Calculated properties

Li7O2N [#194] was studied in r2SCAN meta-GGA, where its volume per atom equals 8.2 Å^3/atom. LiMgCl3 [#12] was studied in r²SCAN0, where its volume per atom equals 20.3 Å^3/atom. Within r²SCAN+U, Ba4Mn2Nb2O11 [#12] is found to have a volume per atom of 14.7 Å^3/atom. Within r²SCAN+U, CuMnTeO6 [#34] is found to have a volume per atom of 10.9 Å^3/atom. Within DFT (PBE), KSbS2 [C2/c] is found to have a volume per atom of 31.2 Å^3/atom. Within r²SCAN+rVV10, VCl2 [Pnnm] is found to have a volume per atom of 20.5 Å^3/atom. Within r2SCAN meta-GGA, Ti3Co4Si3 [#156] is found to have a volume per atom of 12.9 Å^3/atom. Pt2HfAl [#194] was studied in r2SCAN meta-GGA, where its volume per atom equals 16.9 Å^3/atom. Na2Au3In [#166] was studied in r2SCAN meta-GGA, where its volume per atom equals 21.2 Å^3/atom. Within r²SCAN+D4, NO3Br [#4] is found to have a volume per atom of 16.5 Å^3/atom. Na4SiS4 [P-421c] was studied in DFT (PBE), where its volume per atom equals 23.0 Å^3/atom. CsCuF5 [P4/mmm] was studied in r2SCAN meta-GGA, where its volume per atom equals 18.1 Å^3/atom. ScIn5 [#69] was studied in r2SCAN meta-GGA, where its volume per atom equals 24.1 Å^3/atom. Cs3NiO3 [Amm2] was studied in PBE0, where its volume per atom equals 25.4 Å^3/atom. GaCl [#225] was studied in DFT (PBE), where its volume per atom equals 28.4 Å^3/atom. Within r²SCAN+D4, Pt2C2O2Cl3 [#8] is found to have a volume per atom of 19.8 Å^3/atom. As measured, Ba3Al2Si2 (Immm) has a volume of 29.86 Å³/atom (diffraction). Ba3Al2Si2 [#71] was studied in DFT (PBE), where its volume per atom equals 31.5 Å^3/atom. Within r²SCAN+U, Mn3Mo3O8 [#12] is found to have a volume per atom of 12.2 Å^3/atom. Measurements on La2MoO6 (I-42m) find a volume of 14.85 Å³/atom (diffraction). La2MoO6 [#147] was studied in r2SCAN meta-GGA, where its volume per atom equals 12.6 Å^3/atom. Cs2LiScAu6 [Fm-3m] was studied in r²SCAN+rVV10, where its volume per atom equals 27.3 Å^3/atom. Within r2SCAN meta-GGA, Co8H [#164] is found to have a volume per atom of 9.8 Å^3/atom. KLaMn4P4 [#123] was studied in r2SCAN meta-GGA, where its volume per atom equals 20.0 Å^3/atom. vacancy-ordered double perovskite Rb2HfCl6 [Fm-3m] was studied in r2SCAN meta-GGA, where its volume per atom equals 29.4 Å^3/atom. Ni3Pd3BAs2 [#189] was studied in r2SCAN meta-GGA, where its volume per atom equals 12.6 Å^3/atom. As measured, CdP4 (P21/c) has a volume of 20.67 Å³/atom (diffraction). CdP4 [#14] was studied in r2SCAN meta-GGA, where its volume per atom equals 20.7 Å^3/atom. Within DFT (PBE), LiSr2Fe2N3 [#15] is found to have a volume per atom of 15.2 Å^3/atom. Within r²SCAN+U, Co8O(PO4)4Cl3 [P1] is found to have a volume per atom of 12.7 Å^3/atom. Li17Cr7O24 [#5] was studied in r2SCAN meta-GGA, where its volume per atom equals 8.3 Å^3/atom. RbAg2SbTe3 [#8] was studied in r²SCAN+rVV10, where its volume per atom equals 31.6 Å^3/atom. LiPt3Al5Sn [P3m1] was studied in r2SCAN meta-GGA, where its volume per atom equals 16.9 Å^3/atom. NaLu2CuS4 [C2/m] was studied in r2SCAN meta-GGA, where its volume per atom equals 20.9 Å^3/atom. YMn2Ge2 [#139] was studied in r2SCAN meta-GGA, where its volume per atom equals 18.1 Å^3/atom.